Computed values

We ran AM05 on CoMnVS4 (Cm) (spins parallel) and found that its theoretical band gap is 0.00 eV.

When graphite (C) (P63/mmc) is calculated with r2SCAN+rVV10, the V/N is 8.7 A^3/atom. When it is measured, the volume is 8.82 Å³/atom (diffraction).

We ran r2SCAN+D3(BJ) on C6H8N2 (P21/c) and found that its maximum first-shell bond length around nitrogen is 1.339 Å.

We ran DFT (LDA) on Co1 Fe1 Pb1 (P6_3/mmc) and found that its magnetic moment per atom is 1.11 μB per atom.